DFT results

Task: estimate the PBEsol result for LaZn (Pm-3m) (pressurized to 6 GPa).
Answer: volume 22.8 Å³ per atom
As measured, LaZn (Pm-3m) at ambient pressure has a volume of 26.37 Å³/atom (diffraction).